{"formula": "tetragonal CaRhN", "sg": "P4_2/mmc", "case": "Al on the Rh site (AlRh), site fraction 1/8", "xc": "r2SCAN", "cell length a [Å]": 3.750, "c lattice constant [Å]": 6.791, "mean distance between the dopant and its 2 nearest neighbours [Å]": 1.782, "ΔV/V (per-atom volumes) [%]": -1.672}
{"formula": "AlB2-type YbB2", "case": "Ga on the B site (GaB), site fraction 1/36", "xc": "r2SCAN", "remark": "doubtful", "energy of substitution [eV]": 1.09}
{"formula": "monoclinic Sr2CoReO6", "sg": "P2_1/c", "case": "(010)-oriented surface, 5.5 Å thick layer", "xc": "PBEsol", "remark": "not the ground state", "maximum local spin moment [Bohr magnetons]": 1.904}
{"formula": "triclinic InGa6P7", "sg": "P1", "case": "neutral Ga vacancy (VGa) (site 2 of 3), 28-site supercell", "xc": "DD-r²SCANH", "calculated width of the largest electronic gap close to EF [eV]": 1.411, "calculated energy separation between the highest filled and lowest empty states [eV]": 0.000, "maximum local spin moment [Bohr magnetons]": 0.241}
{"formula": "hexagonal Ti4CuGaN2", "sg": "P-6m2", "xc": "PET-OMat-S (machine-learned potential)", "bulk modulus [GPa]": 147}
{"formula": "monoclinic Ti2VSn2S10", "sg": "C2/m", "xc": "r²SCAN+D3(BJ)", "enthalpy of formation [eV atom⁻¹]": -1.05}
{"formula": "cubic CdPd3O4", "sg": "Pm-3n", "xc": "PBEsol+DMFT", "largest persistent d-electron local moment in the paramagnet [Bohr magnetons]": 0.050, "maximum short-time (τ = 0) d-shell moment [Bohr magnetons]": 0.913}
{"formula": "triclinic Ge2ZnO2Cl2", "sg": "P-1", "xc": "r2SCAN", "calculated VBM–CBM gap [eV]": 2.73}
{"formula": "tetragonal WNi14Ga", "sg": "P4/mmm", "xc": "r2SCAN", "cell length a [Å]": 4.998, "c lattice constant [Å]": 7.005}
{"formula": "orthorhombic Cu4MnNiGe2S8", "sg": "Amm2", "xc": "PBEsol", "crystal density [g/cm3]": 4.489, "nearest-neighbor distance averaged over all atoms [Å]": 2.241, "cell length a [Å]": 7.437, "b-axis lattice constant [Å]": 7.443, "c lattice constant [Å]": 10.28, "average distance d_avg from Mn to the 4 nearest atoms [Å]": 2.339}
{"formula": "tetragonal CdSiN2", "sg": "I-42d", "case": "(110)-oriented surface, 13.5 Å thick layer", "xc": "HSE06", "IP [eV]": 6.21}
{"formula": "tetragonal BaPt2Al2", "sg": "P4/nmm", "case": "(100)-oriented surface, 4.4 Å thick layer", "xc": "HSE03+SOC", "density of electronic states g(E) within roughly 0.2 eV on either side of the Fermi level [states/eV per atom]": 0.360}
{"formula": "tetragonal Ti2CrIr", "sg": "P4/mmm", "xc": "HSE06", "density of electronic states g(E) within roughly 0.4 eV on either side of the Fermi level [states/eV per atom]": 0.601, "elastic stiffness constant C11 [GPa]": 291.2, "elastic stiffness constant C12 [GPa]": 251.4, "elastic stiffness constant C13 [GPa]": 137.8, "elastic stiffness constant C33 [GPa]": 389.0, "elastic stiffness constant C44 [GPa]": -6132}
{"formula": "tetragonal FeSn2", "sg": "I4/mcm", "xc": "r2SCAN", "remark": "not the ground state", "cell length a [Å]": 6.614, "c lattice constant [Å]": 5.302, "experiment": "a = 6.539, c = 5.311 Å (CuAl2 type)"}
{"formula": "orthorhombic Sc4InGaN6", "sg": "Pmm2", "case": "neutral Sc vacancy (VSc) (site 4 of 4), 24-atom simulation cell, with respect to the elemental phases", "xc": "PBEsol", "remark": "doubtful", "E_f [eV]": 9.54}
{"formula": "rhombohedral Mg2Cd3SSe4", "sg": "R3m", "case": "(11-20)-oriented surface, 4.2 Å thick layer", "xc": "TASK", "calculated direct band gap [eV]": 3.813}
{"formula": "U4ReOsAl6", "sg": "P-3m1", "xc": "mBEEF", "remark": "doubtful", "volume per atom [Å^3/atom]": 17.5}
{"formula": "monoclinic Zr4SnSe10", "sg": "C2/m", "case": "ultrathin sheet, layer count 2", "xc": "r²SCAN+rVV10", "IP [eV]": 6.07}
{"formula": "MgLa2Zn3Al4", "sg": "P-4m2", "case": "neutral Zn interstitial, 30-atom cell, from the pure elements", "xc": "PET-OMat-S (machine-learned potential)", "E_f [eV]": 1.35}
{"formula": "tetragonal MgPd2Cu", "sg": "P4/mmm", "case": "Pt on the Pd site (PtPd), site fraction 1/16", "xc": "HSE06", "energy of substitution [eV]": -0.04}
{"formula": "ScNiAl4", "sg": "P21/m", "xc": "PBEsol", "remark": "doubtful: it relaxed to a cell whose proportions differ from the given one's by over 8%", "bulk modulus [GPa]": 104}
{"formula": "tetragonal GeSe2", "sg": "I-42d", "case": "Li on the Ge site (LiGe), site fraction 1/10", "xc": "PBEsol", "remark": "doubtful", "energy of substitution [eV]": 1.37}
{"formula": "rhombohedral Ga3AlAs3Sb", "sg": "R3m", "case": "(11-20)-oriented surface, 10.2 Å thick layer", "xc": "HSE06", "γ_surf [J/m^2]": 0.61}
{"formula": "orthorhombic ScRh6Ga5", "sg": "Cmmm", "xc": "r2SCAN", "volume per atom [Å^3/atom]": 13.9}
{"formula": "monoclinic BaAgCrTe3", "sg": "P2_1/m", "case": "(001)-oriented surface, 9.5 Å thick layer", "xc": "HSE06", "remark": "doubtful", "E_vac − EF [eV]": 5.34}
{"formula": "orthorhombic Ba2ZnS3", "sg": "Pnma", "xc": "M06-2X", "calculated width of the largest electronic gap close to EF [eV]": 4.985, "calculated energy separation between the highest filled and lowest empty states [eV]": 4.985, "experiment": "band gap 3.18 eV (powder, optical absorption spectrum)"}
{"formula": "trigonal Au3Ag7Al", "sg": "P3", "case": "neutral Au vacancy (VAu), 33-atom simulation cell, with respect to the elemental phases", "xc": "TM", "remark": "doubtful: it includes the strain energy of another functional's geometry", "E_f [eV]": 1.37}
{"formula": "IrSnS4", "sg": "C2/m", "case": "sheet, 4 layers", "xc": "r²SCAN+D3(BJ)", "cleavage energy [J/m^2]": 0.39}
{"formula": "rhombohedral In3GaP2Sb2", "sg": "R3m", "xc": "r2SCAN", "cell length a [Å]": 4.327, "c lattice constant [Å]": 42.56}
{"formula": "InSiS3", "case": "neutral In vacancy in a sheet, 30-atom cell", "xc": "HSE06", "remark": "doubtful", "E_vac − EF [eV]": 5.74}
{"formula": "rhombohedral SrMgS2O8", "sg": "R-3", "case": "F on the O site (FO) (3-fold site), site fraction 1/24", "xc": "HSE06", "c lattice constant [Å]": 21.62, "mean distance between the dopant and the closest atom [Å]": 1.929, "ΔV/V (per-atom volumes) [%]": 3.188}
{"formula": "monoclinic La2PdZn", "sg": "P2_1/m", "case": "Ga on the Zn site (GaZn), site fraction 1/8", "xc": "r2SCAN", "density of electronic states g(E) within roughly 0.4 eV on either side of the Fermi level [states/eV per atom]": 0.912}